DFT results

Within r2SCAN meta-GGA, rhombohedral barium vanadium oxide (Ba₃V₂O₈) [R-3m] is found to have a unit cell dimension a of 5.790 Å, a cell parameter along the c axis of 21.34 Å, a calculated density of 5.160 g/cc and a mean distance to the closest neighbouring atom of 1.929 Å. In experiments on it, a = 5.762, c = 21.287 Å (diffraction) and the density is 5.14 g/cm³.
Within r2SCAN meta-GGA, monoclinic La₆N₄SeS [C2/m] is found to have a unit cell dimension a of 20.89 Å, a cell length b of 3.843 Å, a cell parameter along the c axis of 6.664 Å, a calculated density of 6.552 g/cc, a mean distance to the closest neighbouring atom of 2.668 Å and a β (conventional cell) of 108.6 degrees.